DFT results

formula & space group & case & method & calculated band gap [eV] & lab value \\
\hline
rhombohedral MgAl2B2O7 & R32 & - & HSE12s & 6.80 & - \\
rhombohedral calcium diiodide (CaI2) & R-3m & - & HSE06+D3(BJ) & 4.54 & CaI2 (P-3m1): band gap = 6.0 eV \\
orthorhombic ordered Mg0.75Zn0.25O & Cmmm & - & B3LYP & 5.72 & - \\
tetragonal YScCu2O2Se2 & P4mm & - & r²SCAN+D3(BJ)-ATM & 1.44 & - \\
Sr2MnPbTe4 & P2/m & - & optPBE-vdW & 0.96 & - \\
tetragonal La2Rh2AlSi & P4mm & - & HSE & 0.00 & - \\
monoclinic MgV2S4O2 & Cm & - & r²SCAN0 & 1.53 & - \\
tetragonal aluminium antimonide (AlSb) & P42/mnm & uniaxial strain ∥ [110]: -1.5% & LC-ωPBE & 5.26 & unstrained AlSb (zincblende, F-43m): band gap = 1.6 eV (0 K) \\
triclinic AlPS3Se & P1 & under biaxial strain of +1.6% in the (001) plane, other dimensions fixed & PBEsol0 & 3.83 & - \\
orthorhombic ordered Ga0.5Al0.5BN2 & Amm2 & ε_biax = -0.75% in the (001) plane & rMGGAC & 3.77 & - \\
CdSnS2 & C2/m & +2.4% biaxial strain in the (001) plane, other dimensions held & rev-vdW-DF2 & 0.00 & - \\
InGa2As3 & P63mc & - & LDA & 0.00 & - \\
cubic CaAg2In & Fm-3m & at the lattice parameters of YAg2In & TM & 0.00 & - \\
monoclinic strontium molybdate(VI) (SrMoO4) & C2/c & - & HSE & 4.26 & - \\
tetragonal Ba4Co2Ag2CN & I4/mmm & - & TM & 0.00 & - \\
tetragonal indium(II) oxide (InO) & I4/mmm & - & r²SCAN & 1.05 & - \\
rhombohedral FrKF2 & R-3m & - & revPBE0+SOC & 7.65 & - \\
tetragonal ordered ZnS0.25Se0.25Te0.5 & I-42m & - & revPBE0 & 2.59 & - \\
orthorhombic Hf2CrN3 & Immm & under biaxial strain of +1.5% in the (001) plane, other dimensions fixed & OFR2 & 0.00 & - \\
tetragonal AgBSnO4 & I-4 & - & r²SCAN+rVV10 & 1.03 & - \\
rhombohedral Ga2Al5Sb7 & R3m & - & DD-RSH-CAM+SOC & 1.09 & - \\
Cu2B2S3Se & C2 & +2% biaxial strain in the (001) plane & PBEsol+D3(BJ) & 1.71 & - \\
NiSn & P63/mmc & - & rSCAN & 0.00 & - \\
orthorhombic magnesium silicon nitride & - & uniaxial strain ∥ [100]: -2.4% & HSE & 5.65 & unstrained MgSiN2 (wurtzite-type superstructure, orthorhombic, Pna21): band gap = 5.6 eV (powder, X-ray absorption and emission spectroscopy) \\
hexagonal tungsten dinitride (WN2) & P-6m2 & ε_biax = +2.4% in the (10-10) plane & TASK & 1.04 & - \\
triclinic ordered Ag2Te0.75Se0.25 & P1 & - & B3LYP & 0.62 & - \\
rhombohedral CuInAu2Sn2 & R3m & - & HSEsol & 0.00 & - \\
tetragonal Rb2NiO2 & I4/mmm & - & BEEF-vdW & 1.12 & - \\
monoclinic K2PbHfTe4 & P2/m & at 1.5 GPa & HSE & 0.79 & - \\
rhombohedral SrGa2H6 & R3m & at the lattice parameters of RaGa2H6 & r²SCAN+rVV10 & 2.40 & - \\
tetragonal cadmium(II) selenide (CdSe) & P42/mnm & - & DSH+SOC & 2.01 & CdSe (wurtzite, P63mc): band gap = 1.75 eV (298 K) \\
1T-platinum ditelluride & - & ε_biax = -2.4% in the (0001) plane & v2-sregTM & 0.00 & PtTe2 (1T monolayer, P-3m1): band gap = 0.51 eV (monolayer, film, scanning tunneling spectroscopy) \\